CsNiI3 (P63/mmc): calculated and measured properties

Lattice constant c: calculated: DFT-r2SCAN 6.756 Å | measured: 6.657 Å (100 K, diffraction)
Band gap: calculated: DFT-HSE06 2.60 eV; DFT (LDA) 0.41 eV; DFT-PBE 0.72 eV; DFT-PBEsol 0.53 eV; r2SCAN+U+rVV10 1.80 eV; DFT-r2SCAN 1.46 eV; r2SCANh 2.39 eV; r2SCAN+rVV10 1.50 eV | measured: 1.47 eV (optical gap, powder, diffuse reflectance)
Lattice constant a: calculated: DFT-r2SCAN 8.123 Å | measured: 7.947 Å (100 K, diffraction)
Curie-Weiss temperature: calculated: r2SCAN+U+rVV10 -63 K | measured: -250 K (Curie-Weiss fit above 190 K, magnetic susceptibility)
Volume: calculated: MACE-MPA-0 (machine-learned potential) 40.06 Å³/atom; DFT-r2SCAN 38.61 Å³/atom; DFT-PBE 39.46 Å³/atom; r2SCAN+rVV10 36.58 Å³/atom; DFT-PBEsol 33.72 Å³/atom; r2SCAN+U+rVV10 37.01 Å³/atom | measured: 36.41 Å³/atom (100 K, diffraction)